crystal & space group & system & theory & remark & result & measured \\
\hline
zincblende CoN & - & uniaxial [111] strain of -3.6% & DFT-PBE & - & lattice constant a 4.238 Å; density 6.378 g/cm³; mean distance to the nearest neighbour 1.809 Å; shortest distance from Co to its first shell of neighbours 1.809 Å; longest distance from Co to its first shell of neighbours 1.844 Å; mean transverse strain 1.392 % & unstrained CoN (zincblende, F-43m): a = 4.297 Å \\
SnO$_{2}$ & - & nanosheet & DFT-r2SCAN & - & mean in-plane Young's modulus of the sheet 135.0 N/m & - \\
trigonal Sn$_{2}$SSe$_{3}$ & P$\bar{3}$m1 & ordered P$\bar{3}$m1 structure with 25% unlike-atom pairs & PET-MAD-S 1.6+D3(BJ) (machine-learned potential) & - & volume 25.2 Å³ per atom & - \\
monoclinic Ti$_{2}$W$_{3}$ & C2/m & - & DFT-PBEsol & - & volume 15.6 Å³ per atom & - \\
rhombohedral Ta$_{4}$Mo$_{2}$RuCo & R$\bar{3}$m & - & DFT-PBEsol & - & volume 15.5 Å³ per atom & - \\
Heusler LiAg$_{2}$In & Fm$\bar{3}$m & - & DFT-PBE & - & volume 18.3 Å³ per atom & volume 17.72 Å³/atom (diffraction) \\
MnZnF4 & I41/a & - & DFT-PBE & not the ground state & net magnetic moment 0.83 μB per atom & - \\
orthorhombic TiSnS$_{4}$ & Imma & - & DFT-PBEsol & - & longest distance from Sn to its first shell of neighbours 2.602 Å & - \\
InAlN2 & R-3m & - & PET-OMAD-S (machine-learned potential) & - & formation energy -0.49 eV per atom & - \\
monoclinic PdNiGe$_{2}$ & P2$_{1}$/m & biaxially strained by +1% in the (001) plane & PET-OMAD-S (machine-learned potential) & - & volume 14.6 Å³ per atom & - \\
NbMoS$_{4}$ & - & nanosheet & DFT-PBE & - & lattice constant a 3.280 Å; lattice constant b 5.686 Å; mean distance to the nearest neighbour 2.432 Å; height between the outermost atoms 3.127 Å & - \\
monoclinic Sn$_{3}$GeSi$_{2}$N$_{8}$ & Pm & biaxially strained by -1.6% in the (010) plane & PBE0@PBE & - & calculated band gap 3.31 eV & - \\
monoclinic AuCr$_{2}$GaO$_{4}$ & C2/m & - & DFT-PBE & not the ground state & mean distance from the Ga site to its 2 nearest neighbours 2.164 Å & - \\
orthorhombic CuAuSn$_{8}$ & C222 & - & PET-OMat-S (machine-learned potential) & without LO-TO splitting & highest zone-center phonon frequency 151 cm⁻¹ & - \\
tetragonal ZrSiO$_{4}$ & I4$_{1}$/amd & -4.5% [110] uniaxial strain, lateral dimensions fixed & DFT-PBE & - & mean distance to the nearest neighbour 1.703 Å; shortest distance from O to its first shell of neighbours 1.624 Å; longest distance from O to its first shell of neighbours 1.624 Å & - \\
AlCu & P-1 & +2% uniaxial strain along [001] & DFT-PBE & - & density of states within about 0.2 eV of the Fermi level 0.228 states/eV per atom; energy relative to the unstrained cell 3.021 meV/atom; uniaxial stress, positive in tension 3.355 GPa & - \\
rocksalt ScN & Fm$\bar{3}$m & biaxially strained by +3.6% in the (001) plane & DFT-PBE & - & energy relative to the unstrained cell 34.41 meV/atom; mean in-plane stress, positive in tension 12.67 GPa & - \\
tetragonal Ti$_{5}$SiN$_{8}$ & I$\bar{4}$ & uniaxial [100] strain of -1% & DFT-PBE & - & lattice constant c 6.995 Å; density 3.655 g/cm³; shortest distance from Si to its first shell of neighbours 1.776 Å; longest distance from Si to its first shell of neighbours 1.777 Å; mean transverse strain 0.426 % & - \\
tetragonal TiZrO$_{4}$ & I$\bar{4}$m2 & - & PBE0 & - & calculated band gap 4.41 eV & TiZrO4 (alloy, Pbcn): band gap 3.65 eV (diffuse reflectance at room temperature) \\
Sb3As & R-3m & -1.5% biaxial strain in the (0001) plane & DFT-PBE & - & strain normal to the (0001) plane 1.904 % & - \\
orthorhombic Cd$_{5}$Hg$_{2}$SeTe$_{6}$ & Imm2 & - & DFT-r2SCAN & - & hole mass (harmonic mean over directions) 0.141 m_e & - \\
half-Heusler NiMnSb & F-43m & - & DFT-PBEsol & - & bulk modulus 128 GPa & - \\
Si5C4Ge & Cm & -0.5% uniaxial strain along [100] & DFT-PBEsol & - & longest distance from Si to its first shell of neighbours 1.952 Å; mean transverse strain 0.098 % & - \\
trigonal NiAl$_{2}$ & P$\bar{3}$m1 & - & DFT-PBEsol & - & formation energy -0.31 eV per atom & - \\